Simulation summary

formula & symmetry & system & method & work function [eV] & experimental value \\
\hline
Cr$_{3}$Te$_{4}$ & C2/m, #12 & (001) face, film thickness 18.4 Å & PBE & 4.76 & Cr3Te4 (C2/m): work function = 5.49 eV (film, 7 nm, synchrotron photoemission) \\